Simulation summary

| crystal | symmetry | method | mean atomic volume [Å3/atom] | expt. |
|---|---|---|---|---|
| CaSiO3 | I4/mcm | r2SCAN | 9.1 | CaSiO3 (P-1): volume 13.26 Å³/atom (diffraction) |